Simulation summary

Formula  Space group  experiment  Theory  Volume per atom [Å3/atom]
WRh3  I4/mmm, no. 139  WRh3 (P63/mmc): volume 14.00 Å³/atom (diffraction)  HSEsol  14